Simulation summary

formula & symmetry & system & functional & remark & enthalpy of formation [eV per atom] & observed \\
\hline
HfGe$_{2}$Si$_{3}$N$_{8}$ & Cm, #8 & - & PBE & doubtful & -0.5 & - \\
α-magnesium dichloride & - & - & PET-MAD-S 1.6+D3(BJ) (machine-learned potential) & - & -2.2 & formation enthalpy = -641.7 kJ/mol (298 K, reviewed thermochemical data) \\
Cd$_{4}$Ca$_{4}$AsP$_{3}$Cl$_{4}$ & P-6m2, #187 & - & PBE & - & -1.1 & - \\
SnSb$_{2}$S$_{2}$Te$_{2}$ & R3m, #160 & 2D slab, 1-layer slab & r2SCAN & doubtful: it includes the strain energy of another functional's geometry & -0.2 & - \\
Hg$_{3}$ZnSe$_{2}$Te$_{2}$ & Pm, #6 & - & WC & doubtful: it includes the strain energy of another functional's geometry & -0.2 & - \\
YAg2 & I4/mmm & - & LDA & - & -0.4 & formation enthalpy = -79.8 kJ/mol, or -0.2757 eV/atom (high-temperature direct synthesis calorimetry) \\
Mo2NiB2 & Immm & - & r2SCAN & doubtful: it includes the strain energy of another functional's geometry & -0.5 & - \\
PdNiGeSi & Pmn2$_{1}$, #31 & - & PBE & - & -0.4 & - \\
TiMo3CN3 & P3m1 & - & PBE & - & -0.5 & - \\
rock-salt LuBi & Fm-3m & - & PET-OMat-S (machine-learned potential) & - & -0.7 & - \\
BaPbSO$_{5}$ & Cm, #8 & - & PW91 & - & -1.8 & - \\
SnBiSbTe$_{4}$ & R-3m, #166 & - & LAK & doubtful: it includes the strain energy of another functional's geometry & -0.1 & - \\
A15 Ta$_{3}$Sb & - & - & SevenNet-0 (machine-learned potential) & - & -0.1 & - \\
intermetallic Mn$_{3}$ReNi$_{8}$In$_{4}$ & Pm-3m, #221 & - & SevenNet-l3i5 (machine-learned potential) & - & 0.0 & - \\
YCI & C2/m, #12 & 2D slab, 1-layer slab & LDA & doubtful: it includes the strain energy of another functional's geometry & -1.1 & - \\
NbTaO$_{4}$ (niobium tantalum oxide) & Cm, #8 & - & PBE+D3(BJ) & - & -2.3 & - \\
MoCrSi$_{2}$ (molybdenum chromium silicide) & P2$_{1}$, #4 & - & PBEsol & - & -0.4 & - \\
Si4Ge3C & P3m1 & - & SevenNet-l3i5 (machine-learned potential) & - & 0.3 & - \\
Cs2SnI3Cl3 & Fmm2 & - & PBEsol & doubtful: it includes the strain energy of another functional's geometry & -1.3 & - \\
scheelite-type barium tungstate & I4$_{1}$/a, #88 & - & r2SCAN & doubtful: it includes the strain energy of another functional's geometry & -2.9 & formation enthalpy = -1703 kJ/mol (298 K) \\
BaPbS2 & P21/c & - & r2SCAN & - & -1.6 & - \\
LaY$_{5}$Nb$_{2}$O$_{14}$ (lanthanum yttrium niobium oxide) & C2/m, #12 & - & PBE & - & -3.4 & - \\
HfZr$_{2}$S$_{6}$ (hafnium zirconium sulfide) & P-3m1, #164 & - & PBEsol & - & -1.4 & - \\
alpha2-trititanium aluminide & - & - & PBE & doubtful: it includes the strain energy of another functional's geometry & -0.3 & formation enthalpy = -96 kJ/mol \\
CoCu3 & Pm-3m & - & SevenNet-0 (machine-learned potential) & - & 0.2 & - \\
CuSnO$_{2}$ (copper tin oxide) & P4mm, #99 & - & PBE+D3 & doubtful: it includes the strain energy of another functional's geometry & -0.8 & - \\
Sr$_{2}$ZrTiO$_{6}$ (strontium zirconium titanium oxide) & I4/m, #87 & - & r2SCAN+rVV10 & doubtful: it includes the strain energy of another functional's geometry & -3.6 & - \\
bismuth oxide iodide (BiOI) & Pnma, #62 & - & PBEsol & - & -1.0 & - \\
Hf4TiS10 & C2/m & sheet, 1 layer & PBE+D3(BJ) & - & -1.5 & - \\
zirconium ditelluride (ZrTe$_{2}$) & P-3m1, #164 & - & LDA & doubtful: it includes the strain energy of another functional's geometry & -0.9 & formation enthalpy = -294.1 kJ/mol (powder, 298.15 K, fluorine combustion calorimetry) \\
Ta3Te5S & - & sheet & LDA & doubtful: it includes the strain energy of another functional's geometry & -0.4 & - \\
Hg3BiSbS2Cl8 & Cm & - & rVV10 & - & -0.9 & - \\